Simulation summary

[DFT-PBEsol] LaRuZn4 [F-43m]: volume = 16.3 Å³/atom
[WC] Fe2ZnSi [P4/mmm] (remark: doubtful: it includes the strain energy of another functional's geometry): formation energy = -0.23 eV/atom
[hybrid DFT (HSE06)] Sc4In3Te [Cmmm]: calculated band gap = 0.00 eV
[DFT (r2SCAN)] ScInN2 [P3m1], -2.4% uniaxial strain along [0001]: mean transverse strain = 0.786 %
[HSE06+D3] CF5NS2 [P-1], at 1.5 GPa: volume = 13.8 Å³/atom; vs expt.: CF5NS2 (P-1) at ambient pressure: volume 15.72 Å³/atom (diffraction)
[SevenNet-l3i5 (machine-learned potential)] RuCu5Al4 [P3m1]: formation energy = 0.02 eV/atom
[DFT-PBEsol] ordered Ga0.25Al0.75N [R3m]: bulk modulus = 199 GPa
[rev-vdW-DF2] CaLaIrZn [Amm2], -2.25% uniaxial strain along [001]: calculated band gap = 0.00 eV
[TM] Ba2CaNbS6 [C2/m]: density of states within about 0.2 eV of the Fermi level = 0.821 states/eV per atom
[DFT-PBEsol] Ba2BiSbO2Te3 [Cm]: formation energy = -1.42 eV/atom
[PET-OMat-S (machine-learned potential)] Ga7As6Sb [R3m]: elastic constant C44 = 32.69 GPa, Poisson's ratio (Hill average) = 0.235, Vickers hardness (empirical estimate) = 5.496 GPa, longitudinal speed of sound in a polycrystal = 4.543 km/s, transverse speed of sound in a polycrystal = 2.674 km/s, elastic Debye temperature = 303.0 K
[DFT (r2SCAN)] BaCdH4F8 [F222], on the lattice of SrCdH4F8: mean electron effective mass = 0.59 m_e
[RS-DDH+SOC] C34H24O2 [C2/c]: calculated band gap = 2.22 eV
[hybrid DFT (HSE06)] Ta2V3W [R-3m]: lowest optical phonon at the zone centre (negative if imaginary) = 142.8 cm⁻¹
[PBEsol+DMFT] Fe5Ge [P-3m1], +1% biaxial strain in the (11-20) plane, other dimensions held: largest lasting moment of a d shell in the paramagnet = 2.285 μB, largest instantaneous moment of a d shell = 2.582 μB
[PET-MAD-S 1.6 (machine-learned potential)] Rb2HgF6 [Fm-3m]: shear modulus (Hill average) = 9.45 GPa, Young's modulus (Hill average) = 23.91 GPa, elastic constant C11 = 27.35 GPa, elastic constant C12 = 11.74 GPa, elastic constant C44 = 10.74 GPa, Poisson's ratio (Hill average) = 0.265